DFT results

DFT (PBEsol) run on Sc2MoAl3 (R-3m) finished: elastic tensor component C33 = 229.1 GPa, elastic tensor component C44 = 77.80 GPa, ħω_p (directional average) = 3.609 eV, intraband plasma energy for polarisation parallel to the basal plane = 3.595 eV, intraband plasma energy for polarisation parallel to the c axis = 3.636 eV, direction-averaged resistivity scaling figure of merit (ρ0λ) = 13.12 10⁻¹⁶ Ω m²
DFT (PBEsol) run on trigonal Cd2Mg2SSe3 (P3m1, no. 156) finished: incompressibility = 52 GPa
rVV10 run on monoclinic SSe3Ti2 (Pm, no. 6) finished: heat of formation = -1.2 eV per atom
DFT (PBEsol) run on orthorhombic KLiO6Ta2 (Pmm2, no. 25) finished: calculated energy band gap = 2.1 eV
HSE06 hybrid DFT run on trigonal CsF6RbTe (P3, no. 143) finished: heat of formation = -2.5 eV per atom
r2SCAN meta-GGA run on Ca3Mg3Ag2Au4 (Cm) finished: average volume per atom = 22 A^3/atom
HSE06 hybrid DFT run on monoclinic GeHfO8Zr2 (P2/m, no. 10) finished: average volume per atom = 12 A^3/atom
r2SCAN meta-GGA run on monoclinic Cl4F2Rb2Sn (C2/m, no. 12) finished: heat of formation = -2.2 eV per atom
r2SCAN+D4 run on hexagonal CaCdOSe (P63mc, no. 186) finished: static dielectric constant ε0 = 11
PBEsol+D3 run on tetragonal AuCs2H5 (I4mm, no. 107) (remark: without LO-TO splitting) finished: highest Γ-point phonon frequency = 2038 cm^-1
HSE06 hybrid DFT run on zinc-blende GaAs (F-43m), +0.75% shear strain between [110] and [001] finished: calculated Eg (direct) = 1.358 eV, E_strain = 0.247 meV/atom, shear stress τ = 0.456 GPa [measured: unstrained GaAs (F-43m): band gap 1.35 eV (direct)]
DFT-LDA run on rhombohedral I6Li2Zr (R-3, no. 148) finished: orientationally averaged effective hole mass (harmonic average) = 0.479 mₑ, Voigt–Reuss–Hill shear modulus = 12.65 GPa, VRH Young's modulus = 31.48 GPa, elastic tensor component C11 = 44.15 GPa, elastic tensor component C12 = 12.49 GPa
DFT (PBEsol) run on C40 chromium disilicide (P6222, no. 180), uniaxial strain ∥ [11-20]: +3% (remark: without LO-TO splitting) finished: highest Γ-point phonon frequency = 483 cm^-1 [measured: CrSi2 (P6222): highest zone-centre phonon 456 cm⁻¹ (the highest Raman-active mode, at 295 K, by Raman spectroscopy, on a single crystal)]
r2SCAN meta-GGA run on Cu2InGaSeS3 (Cm) finished: average distance between S and its 4 nearest neighbours = 2.349 Å, average distance between Se and its 4 nearest neighbours = 2.471 Å
HSE03 run on HfZr2 (P6/mmm), -1.5% biaxial strain in the (0001) plane finished: N(E) within ~0.2 eV of EF = 0.563 states/eV per atom, mean Fermi velocity ⟨vF⟩ = 3.929 10⁵ m/s, E_strain = 7.905 meV/atom, mean in-plane stress σ∥ (positive = tensile) = -3.857 GPa
LDA+U run on trigonal BeCd2S3 (P-3m1, no. 164) (remark: doubtful) finished: direction-averaged optical dielectric constant = 10.07, polarization-averaged long-wavelength refractive index = 3.174